Simulation summary

Au1 Ca2 Zn3 (space group Cm) | GGA-PBEsol | polycrystalline longitudinal sound velocity 3.700 km s⁻¹ | polycrystalline shear wave velocity 1.841 km s⁻¹ | elastic-constant Debye temperature TD 225.2 K
La1 N2 (space group C2/c) | r²SCAN+SOC | near-Fermi-level density of states (DOS, window half-width ≈ 0.2 eV) 0.498 states/eV per atom
Ba1 Cl4 (space group P-1) | GGA-PBEsol (remark: without LO-TO splitting) | highest optical phonon frequency at Γ 382 cm⁻¹
magnesium nitride (Mg3N2) (space group R-3c), at a pressure of 16 GPa | DFT-LDA | cell volume per atom 10 Å³/atom
ordered Zr3Sn0.5Si0.5 (space group Pm-3) | HSE | calculated band-gap energy 0.0 eV
NiGe (space group P213) | r²SCAN | lowest zone-center optical phonon frequency (negative if imaginary) 80.75 cm⁻¹
Br2 Fr2 I1 K1 (space group C2/m) | HSE | calculated band-gap energy 4.7 eV
Cl1 Cs2 I3 Zn1 (space group Immm) | PET-MAD-S 1.6 (machine-learned potential) | cell volume per atom 41 Å³/atom
FeSi-type RuSi (space group P213) | HSE | calculated band-gap energy 0.8 eV [lab value: band gap = 0.26 eV (electrical transport)]
monoclinic magnesium tungstate | r²SCAN+rVV10 | calculated lowest direct bandgap 3.881 eV [lab value: band gap = 4.06 eV (wolframite, monoclinic)]
TaNbCN (space group P-3m1) | rSCAN | cell volume per atom 11 Å³/atom
As3 Ba1 Mg2 P1 Sr3 (space group Cm) | r²SCAN | cell volume per atom 29 Å³/atom
aluminium vanadate (AlVO4) (space group Cmcm) | GGA-PBEsol (remark: doubtful) | CBM effective mass 2.27 m₀
lithium indium telluride (LiInTe2) (space group P-3m1) | HSE | elastic stiffness coefficient c13 16.40 GPa | elastic stiffness coefficient c33 51.40 GPa | elastic stiffness coefficient c44 8.25 GPa | νH 0.323 | polycrystalline longitudinal sound velocity 3.027 km s⁻¹ | polycrystalline shear wave velocity 1.546 km s⁻¹
ordered Cs1.5Rb0.5Se (space group P-4m2), at a pressure of 0.5 GPa | r²SCAN (remark: without LO-TO splitting) | highest optical phonon frequency at Γ 111 cm⁻¹
As1 K2 Na1 (space group F-43m) | PET-OMat-S (machine-learned potential) | ΔHf -0.3 eV atom⁻¹